DFT results

Task: estimate the OFR2 result for orthorhombic Al1 B2 Ga1 Sb4 (Amm2).
Answer: atomic volume 23.2 A^3/atom

Task: estimate the r2SCAN result for Ti2FeIr2PdAl2 (P-4m2) (-1% biaxial strain in the (001) plane).
Answer: atomic volume 13.9 A^3/atom

Q: What does MS2 give for Sc2ZrAlN (P4/mmm)?
A: The computed E_gap is 0.00 eV.

Task: estimate the HSE06 result for tetragonal Ga2 Ge1 Se1 (I-42d) (at 6 GPa).
Answer: atomic volume 22.1 A^3/atom

In the lab, unstrained AgInSe2 (I-42d) shows a = 6.09, c = 11.69 Å (experiment). In the lab, unstrained AgInSe2 (chalcopyrite, I-42d) shows a density of 5.81 g/cm³ (X-ray).
Q: What does HSE06 give for chalcopyrite silver indium diselenide (I-42d) (-1.5% uniaxial strain along [110])?
A: The lattice parameter along the a axis is 6.121 Å, the c-axis length is 12.02 Å, the density ρ is 5.614 g/cm^3, the average nearest-neighbor distance ⟨dNN⟩ is 2.618 Å, the min. Se–1NN distance is 2.602 Å and the first-shell Se bond distance (max.) is 2.669 Å.

Task: estimate the r2SCAN result for hexagonal Fe3Sn (+1.2% biaxial strain in the (0001) plane).
Answer: computed E_gap 0.00 eV

Q: What does PBEsol give for tetragonal Cd1 Cs1 Na1 Te2 (I-4m2) (remark: doubtful)?
A: The direction-averaged optical dielectric constant is 6.297 and the directionally averaged long-wavelength refractive index is 2.509.

Task: estimate the r2SCAN result for InAl4Sb4P (Cm) (remark: doubtful).
Answer: hole conductivity effective mass (directional harmonic mean) 0.213 mₑ